[LDA] cesium sodium bismuth chloride (Fm-3m), neutral interstitial bismuth, 30-atom cell, chemical potentials of the pure elements (remark: doubtful: it includes the strain energy of another functional's geometry): defect formation enthalpy ΔHf = 3.05 eV
[HISS] Y3Ni2AuIn3 (P31m): DOS near EF (about ±0.4 eV) = 0.424 states/eV per atom
[r2SCAN] TaWMo4Al2 (R-3m), zirconium substitutional on tantalum, 1 out of 4: DOS near EF (about ±0.4 eV) = 0.925 states/eV per atom
[r2SCAN] YSc3Cu4 (P4/mmm): DOS near EF (about ±0.4 eV) = 0.692 states/eV per atom
[r2SCAN] Ga2Al2PAs3 (Cm), neutral gallium vacancy (site 3 of 3), 32-atom host supercell: mean radial displacement of the defect's first coordination shell (positive outward) = -0.072 angstrom, maximum host-atom displacement = 0.162 angstrom
[PBEsol] Fr3IrF6 (Fm-3m), neutral F vacancy, 30-atom cell (remark: doubtful: differences from other cells or methods may come from unequal k-meshes, smearings or other settings): maximum site-projected spin moment = 0.453 Bohr magnetons
[r2SCAN+D3(BJ)-ATM] ScInN2 (Pmc2_1): computed widest gap in the density of states around EF = 2.117 eV, computed E_gap (HOMO-LUMO) = 2.117 eV
[HSE06] Y3Si(010) surface (Pnma), 9.0 Å slab (remark: doubtful: it includes the strain energy of another functional's geometry): surface energy = 1.14 J m-2
[r2SCAN] stannite Cu2HgSnSe4: cell parameter a = 5.873 angstrom, lattice parameter c = 11.47 angstrom; vs measured: a = 5.818, c = 11.48 Å (stannite, 300 K)
[rVV10] mercuric sulfide (C2): atomic volume = 25.1 Å3/atom; vs measured: HgS (F-43m): volume 25.05 Å³/atom (diffraction)
[r2SCAN] MnTiVS4(010) surface (Cm), 8.1 Å slab (remark: doubtful): ionization energy = 5.11 eV
[LDA] Ca2CdO3 (Immm), (001) surface, 5.0 Å film (remark: doubtful: it includes the strain energy of another functional's geometry): surface energy = 1.97 J m-2
[HISS] Cu2MnZrS4 (Fmm2): computed widest gap in the density of states around EF = 2.759 eV, computed E_gap (HOMO-LUMO) = 2.759 eV, maximum site-projected spin moment = 4.357 Bohr magnetons
[SevenNet-l3i5 (machine-learned potential)] BaGa4O7 (Pmn2_1), cadmium substitutional on gallium (site 1 of 2), 1 out of 16: substitution energy = 3.68 eV
[GLLB-SC] Mg2Cd4S4TeSe (Cm): hole effective mass (harmonic mean over directions) = 0.523 m₀
[r2SCAN+D3(BJ)-ATM] Sr2AlBiO6 (P21/c), Sn substituting for Al, 1 in 4: substitution energy = 3.58 eV
[r2SCAN] Cd4ZnSeTe4 (Cm), neutral cadmium vacancy (site 3 of 4), 30-atom host supercell (remark: doubtful: the moment doesn't fit the electron count, so bands are partly filled on this k-mesh): total spin moment per cell = 0.779 Bohr magnetons, maximum site-projected spin moment = 0.138 Bohr magnetons
[r2SCAN] Ca3La4, (101) thin film, roughly 11 Å in thickness, corresponding to a {771} face of the cubic parent: computed bandgap = 0.00 eV
[PBEsol] Y8IrZn2 (P-1), neutral zinc vacancy, 33-atom host supercell: DOS near EF (about ±0.4 eV) = 0.955 states/eV per atom
[r2SCAN] Rb2KNbO4 (I-42m), neutral hydrogen interstitial, 32-atom host supercell: maximum host-atom displacement = 1.732 angstrom
[HSE06] lanthanum fluoride sulfide (P6_3/mmc): computed widest gap in the density of states around EF = 2.831 eV, computed E_gap (HOMO-LUMO) = 2.831 eV; vs measured: LaSF (P4/nmm): band gap 2.8 eV (optical absorption edge)
[r2SCAN] Hf2TaWSi2 (Pmn21): computed bandgap = 0.00 eV
[HSE12s] La3PSe2(010) surface (C2/m), 19.1 Å slab: computed bandgap = 0.00 eV
[PBEsol] Sc2Ti2CBi2 (I4/mmm): atomic volume = 19.0 Å3/atom